| crystal | space group | system | method | remark | result | measured |
|---|---|---|---|---|---|---|
| pyrite platinum diphosphide | - | - | DFT-PBEsol | - | atomic volume 15.4 Å³ per atom | volume = 15.40 Å³/atom (diffraction) |
| Fe3Ir | P4/mmm, #123 | - | PBEsol+DMFT | - | computed Eg 0.00 eV | - |
| Ta2VW3 | P4/mmm, #123 | - | r2SCAN+SOC | - | atomic volume 16.0 Å³ per atom | - |
| Pb2FeMoO6 | I4/m, #87 | - | mBEEF | doubtful: it includes the strain energy of another functional's geometry | E_f -1.61 eV per atom | - |
| NpRh2Ge2 | I4/mmm, #139 | +4.5% strain along the [001] axis, no transverse cell relaxation | DFT-PBEsol | - | magnetic moment per atom 0.85 μ_B/atom | - |
| Pt3Cu5 | Cmmm | - | PET-MAD-S 1.6 (machine-learned potential) | - | atomic volume 13.1 Å³ per atom | - |
| HfMn2Sb2 | I4/mmm, #139 | - | WC | - | magnetic moment per atom 1.25 μ_B/atom | - |
| WIr5 | Amm2, #38 | - | OFR2 | doubtful: it includes the strain energy of another functional's geometry | E_f -0.16 eV per atom | - |